Simulation summary

the Hubbard-I limit (on PBEsol, with multiplets scaled to measurement) gives Dy2Sc3S6 (#12) a valence of the f ion in the Hubbard-I limit of 3 and a valence-band-to-f charge-transfer energy in the Hubbard-I approximation of 1.6 eV. the Hubbard-I limit (on PBEsol, with multiplets scaled to measurement) gives ytterbium dibromide (#60) a valence of the f ion in the Hubbard-I limit of 2. the Hubbard-I limit (on PBEsol, with multiplets scaled to measurement) gives europium hexaboride (#221) a valence of the f ion in the Hubbard-I limit of 2. the Hubbard-I limit (on PBEsol, with multiplets scaled to measurement) predicts that LiSmS2 (#166) has a valence of the f ion in the Hubbard-I limit of 3 and a valence-band-to-f charge-transfer energy in the Hubbard-I approximation of 2.7 eV. the Hubbard-I limit (on PBEsol, with multiplets scaled to measurement) gives Tm3ScTe6 (#12) a valence of the f ion in the Hubbard-I limit of 3 and a valence-band-to-f charge-transfer energy in the Hubbard-I approximation of 2.2 eV.